First-principles data

Task: estimate the SevenNet-0 (machine-learned potential) result for Bi2TaSbO8 (Cm) (+0.75% biaxial strain in the (010) plane).
Answer: atomic volume 14.3 Å³ per atom

Q: What does PET-OMat-S (machine-learned potential) give for tetragonal KNbO3 (+2% uniaxial strain along [100])?
A: The atomic volume is 13.8 Å³ per atom.
Experiment gives unstrained KNbO3 (P4mm) a volume of 12.98 Å³/atom (diffraction).